Computed values

We ran PBE on YScAl2O6 (space group P-3m1) and found that its volume per atom is 11.3 Å3/atom.
We ran PBE on MnZnOTe (space group P3m1) (-1% isotropic strain within the (0001) plane) and found that its N(E) within ~0.2 eV of EF is 0.096 states/eV per atom, its spin polarization around the Fermi energy is 37.52 %, its maximum local spin moment is 4.429 Bohr magnetons, its elastic strain energy is 1.340 meV/atom and its average in-plane stress (σxx + σyy)/2 (tensile > 0) is -0.933 GPa.
When RuCoAl2 (space group P4/mmm) is calculated with MACE-MPA-0 (machine-learned potential), the GH is 116.0 GPa, the Young's modulus (Voigt–Reuss–Hill average) is 287.8 GPa, the C11 is 321.8 GPa, the C12 is 120.0 GPa, the C13 is 107.3 GPa and the C33 is 348.6 GPa.
When zircon-type LuPO4 is calculated with PBEsol, the theoretical band-gap energy is 5.93 eV. As measured, LuPO4 (I41/amd) has an optical gap of 8.6 eV (host exciton creation energy).
When rutile TiO2 (space group P42/mnm) is calculated with GW (G₀W₀@LDA), the theoretical band-gap energy is 3.19 eV. In the lab, it shows a band gap of 3.0 eV (rutile, bulk).
We ran revPBE on AuAsSSe (space group R3m) (under 3 GPa) and found that its volume per atom is 24.1 Å3/atom.
We ran PBE on BaScInSi2 (space group Cmmm) (-1.2% isotropic strain within the (001) plane) and found that its longest Sc–X distance (X = first-shell neighbor) is 2.885 Å and its (001) out-of-plane strain is 1.428 %.
We ran PBE+D3(BJ) on ordered MoS0.25Se1.75 (space group Cm) (+0.8% isotropic strain within the (100) plane) and found that its longest Mo–X distance (X = first-shell neighbor) is 2.541 Å and its (100) out-of-plane strain is -0.318 %.
We ran vdW-DF2 on ScB2N3 (space group R-3c) and found that its theoretical direct gap Eg,dir is 1.507 eV.
When 1T-SnSe2 is calculated with LDA, the volume per atom is 24.7 Å3/atom. Measurements on it find a volume of 25.73 Å³/atom (diffraction).
When TaNb6N7 (space group R-3m) is calculated with r2SCAN+SOC, the N(E) within ~0.4 eV of EF is 0.472 states/eV per atom.
When Sn8C7Ge (space group P3m1) ((0001) in-plane biaxial strain of +1.6%, no out-of-plane cell relaxation) is calculated with PBE, the N(E) within ~0.4 eV of EF is 0.125 states/eV per atom.
When B6N5As (space group Cm) is calculated with rev-vdW-DF2, the density ρ is 2.531 g/cm³, the average nearest-neighbor distance ⟨dNN⟩ is 1.500 Å, the lattice parameter a is 13.15 Å, the cell length b is 2.555 Å, the lattice constant c is 8.854 Å and the β (conventional cell) is 112.3 deg.
When ordered PtSi0.25Ge0.75 (space group Pm) (+3% isotropic strain within the (001) plane) is calculated with LDA+SOC, the theoretical band-gap energy is 0.00 eV.
We ran PBE on Ag3SI (space group R3) and found that its formation energy is -0.13 eV/atom.
When InGaO3 (space group C2/m) is calculated with PBE (remark: doubtful: it includes the strain energy of another functional's geometry), the formation energy is -1.55 eV/atom.